DFT results

With r2SCAN, we obtain for CdGa2GeAs4 in I-42m a volume of 24.0 Å³ per atom.

Calculations on hexagonal LuAlO3 in P6_3cm, no. 185 with r2SCAN yield a volume of 11.2 Å³ per atom.

Calculations on monoclinic LuMgF5 in P2_1/c, no. 14 with PBE0 yield a volume of 13.2 Å³ per atom.

Calculations on monoclinic BaLaN4 in C2, no. 5 with r2SCAN yield a volume of 16.3 Å³ per atom.

With r2SCAN, we obtain for orthorhombic Sr2LaGeN in Pnma, no. 62 a volume of 26.3 Å³ per atom.

Calculations on AlSbSe3 in Cmc21 with r2SCAN+rVV10 yield a volume of 27.6 Å³ per atom.

Calculations on Rb2Sn4TeCl8 in I4/m with HSEsol yield a volume of 34.1 Å³ per atom.

Experiment gives CoO (Fm-3m) a volume of 9.65 Å³/atom (diffraction). Calculations on rock-salt CoO with r2SCAN yield a volume of 9.5 Å³ per atom.

Calculations on monoclinic Na2CaCrRe2B9P15 in Cm, no. 8 with HSE06 yield a volume of 13.6 Å³ per atom.

Calculations on trigonal Nb8MoC9 in P-31m, no. 162 with r2SCAN yield a volume of 11.2 Å³ per atom.

With r2SCAN+rVV10, we obtain for cubic Ca2PtAg in Fm-3m, no. 225 a volume of 22.1 Å³ per atom.

With r2SCAN, we obtain for monoclinic Mg4BeSi10O25 in P2/c, no. 13 a volume of 12.1 Å³ per atom.

With r2SCAN+rVV10, we obtain for InSn in P4/mmm a volume of 26.2 Å³ per atom.

When SbAs (R-3m) is measured, the volume is 25.35 Å³/atom (diffraction). With r2SCAN, we obtain for hexagonal SbAs in P6_3mc, no. 186 a volume of 29.9 Å³ per atom.

Calculations on CoNi2Ga2Ge in Amm2 with r2SCAN yield a volume of 13.7 Å³ per atom.

With r2SCAN+U, we obtain for tetragonal Ti2Nb7O9 in P4/mmm, no. 123 a volume of 12.2 Å³ per atom.

Calculations on orthorhombic CsYCuTe3 in Cmcm, no. 63 with optB86b-vdW yield a volume of 33.9 Å³ per atom.

Calculations on rhombohedral Bi2GeS4 in R-3m, no. 166 with r2SCAN+rVV10 yield a volume of 24.3 Å³ per atom.

Calculations on cubic NaPbPt6O8 in Pm-3, no. 200 with PBEsol yield a volume of 12.0 Å³ per atom.

With r2SCAN+rVV10, we obtain for chalcopyrite CdSiSb2 a volume of 29.9 Å³ per atom.

With r2SCAN, we obtain for trigonal GeC3F in P-3m1, no. 164 a volume of 15.6 Å³ per atom.

Calculations on monoclinic HfTi3NbN5 in Cm, no. 8 with r2SCAN yield a volume of 10.2 Å³ per atom.

With r2SCAN+rVV10, we obtain for triclinic V7SbO20 in P1, no. 1 a volume of 10.3 Å³ per atom.

Calculations on tetragonal K6NiC8 in I4/mmm, no. 139 with r2SCAN+rVV10 yield a volume of 26.0 Å³ per atom.